Compound & Space group & System & Functional & Remark & Result & experiment \\
\hline
4H-SiC, doped with 10^18.7 cm⁻³ Al and 10^20 cm⁻³ Sn, grown at 2175 °C with anion share 1 and 10^−1 bar of hydrogen & - & - & VASP (PBEsol) & hydrogen from H2 or its compound with the anion, whichever gives it the lower chemical potential & log₁₀ of the free-hole density n$_h$ in cm⁻³ 17.99; decimal logarithm of the compensation charge density in cm⁻³ 14.94; thermodynamic supersaturation 1.11 eV & - \\
sodium lutetium oxide NaLu$_3$O$_5$ & No. 12 & - & r²SCAN & - & ρ$_{calc}$ 8.16 g/cm³; cohesive energy of the solid 6.50 eV/atom & - \\
gallium hafnium nitride Ga$_2$Hf$_5$N$_6$ & No. 164 & - & r²SCAN & - & ρ$_{calc}$ 10.94 g/cm³; cohesive energy of the solid 6.59 eV/atom; DOS at E$_F$ 0.215 per eV per atom & - \\
Si(111) surface with 2/3 ML of H and 1/3 ML of Cl at a strain of −2% & - & - & our DFT code (r2SCAN) & - & ionisation potential 5.15 eV; electron affinity (E$_{vac}$ − E$_C$) 4.61 eV & - \\
Na$_4$SiO$_4$ & No. 2 & - & r²SCAN & - & ΔH$_f$ -2.28 eV/atom & formation enthalpy -2083 kJ/mol (298 K) \\
aluminum molybdenum rhenium oxide AlMoReO$_8$ & No. 156 & - & r²SCAN & - & ρ$_{calc}$ 4.47 g/cm³; signed distance to the hull of all other phases (positive above) 8 meV/atom; cohesive energy of the solid 5.80 eV/atom & - \\
erbium lutetium chloride ErLuCl$_6$ & No. 15 & - & r2SCAN+rVV10 & - & mean atomic volume 29.2 A^3/atom & - \\
barium ruthenium antimonide BaRu$_2$Sb$_2$ & No. 139 & - & r2SCAN+rVV10 & - & theoretical band gap 0.00 eV & - \\
Pd4P & Cmmm & (110) surface & r²SCAN & - & E$_{surf}$ 1.36 J/m^2 & - \\
(001)-oriented ZrPS surface & No. 129 & - & r2SCAN+rVV10 & - & work function 4.58 eV & - \\
sodium aluminum sulfide NaAlS$_2$ & No. 186 & substitutional P impurity at the S site & r2SCAN+rVV10, against HSE06's band edges & - & donor transition level below the conduction band minimum 1.55 eV; dopant's acceptor transition level relative to the VBM 0.84 eV; deepest defect level measured from the nearest band edge 0.71 eV & - \\
scandium antimonide Sc$_2$Sb & No. 129 & - & a learned potential, on slabs that it relaxed and DFT didn't & - & weighted surface energy ⟨γ⟩ from the Wulff construction (slabs optimised with an ML potential, not with DFT) 1.24 J/m^2; surface area share of the dominant form in the equilibrium morphology (slabs relaxed by ML potential, not DFT) 38 %; equilibrium morphology flatness from MLFF-optimised slabs without DFT re-optimisation 1.12; Wulff shape elongation (MLIP-relaxed slabs, no DFT relaxation) 1; sphericity of the equilibrium crystal shape from slabs relaxed with a machine-learning potential rather than DFT 0.93 & - \\
TbThAl6 & P-6m2 & - & r²SCAN & 4f moments left out & magnetic moment per atom 0.00 μB per atom & - \\
lithium palladium oxide Li$_2$PdO$_2$ & No. 71 & (011) facet & r²SCAN & - & E$_{surf}$ 0.65 J/m^2 & - \\
lithium bismuth oxide LiBiO$_2$ & No. 72 & - & r2SCAN+rVV10 & - & ΔH$_f$ -1.63 eV/atom & - \\
full-Heusler TiCo$_2$Ge & - & - & r²SCAN & - & ΔH$_f$ -0.51 eV/atom & formation enthalpy -237 kJ/mol (give or take 0.039, at 298 K, by direct synthesis calorimetry) \\